Simulation summary

Formula; Space group; Case; Theory; Remark; Result; experimental value
GaAlTe3; Cc; -; HSE06; -; calculated energy gap 1.42 eV; -
orthorhombic RuCo4Al2Si3; #38; -; PBEsol; -; formation energy per atom -0.64 eV/atom; -
(101) tetragonal FePt2 surface; #141; film thickness 7.6 Å; r2SCAN; -; specific surface energy 2.29 J m-2; -
orthorhombic Sc2Ag2Al; #65; -; LDA; doubtful: it includes the strain energy of another functional's geometry; formation energy per atom -0.32 eV/atom; -
Co3Ga2Ge; Cmmm; Si substituting for Ge, 1 in 4; HSE06; -; "near-Fermi-level density of states (DOS, window half-width ≈ 0.4 eV) 0.267 states/eV per atom; spin polarization ratio near the Fermi energy -11.18 %; M_tot per cell 10.03 μ_B; maximum atom-resolved spin moment 1.046 μ_B"; -
orthorhombic LiCaSb; #62; Ni-on-Li substitution, site fraction 1/8; r2SCAN; -; ΔE_sub 1.74 eV; -
tetragonal Y5PdIn4; #123; -; PBEsol; -; atomic volume 24.6 Å³/atom; -
tetragonal SrIrBN; #129; -; MACE-MPA-0 (machine-learned potential); without LO-TO splitting; ω_max(Γ) 1068 1/cm; -
BaHo2PdO5; P4/mbm; (101) surface, 4.3 Å film; PBEsol; -; specific surface energy 1.18 J m-2; -
fergusonite YNbO4; -; -; evGW@r2SCAN; -; "calculated max. energy gap near EF 5.954 eV; calculated occupied-unoccupied gap 5.954 eV"; optical gap = 4.4 eV (at an unstated temperature, from Tauc plots of transmittance, on a single crystal)
monoclinic Y3Ir2Ga9; #12; In-on-Ga substitution (8-fold site), site fraction 1/18; HSE06; -; ΔE_sub 0.61 eV; -
Sc7MoN8; P4/mmm; far pair; r2SCAN; -; near-Fermi-level density of states (DOS, window half-width ≈ 0.4 eV) 0.193 states/eV per atom; -
monoclinic Hf4S5SeTe2; #6; two-dimensional structure, layer count 2; r2SCAN+D3(BJ); doubtful; E_vac − E_VBM 5.12 eV; -
tetragonal Ba2Sc2Sb2P; #139; -; r2SCAN+SOC; -; near-Fermi-level density of states (DOS, window half-width ≈ 0.4 eV) 0.811 states/eV per atom; -
monoclinic In3Ga3P2Sb4; #8; Pb-on-In substitution (site 1 of 3), site fraction 1/9; r2SCAN+SOC; -; near-Fermi-level density of states (DOS, window half-width ≈ 0.4 eV) 0.134 states/eV per atom; -
Sc3MnNi6Cu6; R3; -; r2SCAN; -; formation energy per atom -0.21 eV/atom; -
tetragonal Sr2Cu3Ga4Ge; #115; Al-on-Ge substitution, site fraction 1/4; HSE06; -; ΔE_sub -0.13 eV; -
(001) monoclinic Ti2Mo6Al surface; #12; film thickness 9.6 Å; PBEsol; -; near-Fermi-level density of states (DOS, window half-width ≈ 0.2 eV) 0.866 states/eV per atom; -
tetragonal CdIn2O4; #141; Ni-on-Cd substitution, site fraction 1/4; r2SCAN; doubtful: the run may have ended in a false, metastable or unconverged electronic or spin state; ΔE_sub 1.96 eV; -
trigonal Li3AcP2; #164; -; PBEsol; -; "shear modulus (VRH average) 43.01 GPa; Young's modulus E in the Hill approximation 102.9 GPa; νH 0.197; longitudinal acoustic velocity (polycrystalline average) 4.949 km/s; transverse sound velocity vt of the polycrystalline aggregate 3.042 km/s; Debye temperature ΘD from the average sound velocity 378.3 K"; -
tetragonal Pd2AuGa2; #127; Zn-on-Au substitution, site fraction 1/6; r2SCAN+SOC; doubtful: it includes the strain energy of another functional's geometry; ΔE_sub 0.06 eV; -
tetragonal YZr2Zn; #99; neutral Zr vacancy (next to 1 Y, 4 Zn and 8 Zr), cell size N_atoms = 32; r2SCAN; -; near-Fermi-level density of states (DOS, window half-width ≈ 0.4 eV) 0.956 states/eV per atom; -
cubic perovskite TlMnCl3; -; Fe-on-Mn substitution, site fraction 1/6; HSE06; doubtful; calculated max. energy gap near EF 3.849 eV; -
cubic RbNiF3; #221; Li-on-Ni substitution, site fraction 1/6; AM05; doubtful: the moment doesn't fit the electron count, so bands are partly filled on this k-mesh; "M_tot per cell 1.549 μ_B; maximum atom-resolved spin moment 1.562 μ_B"; -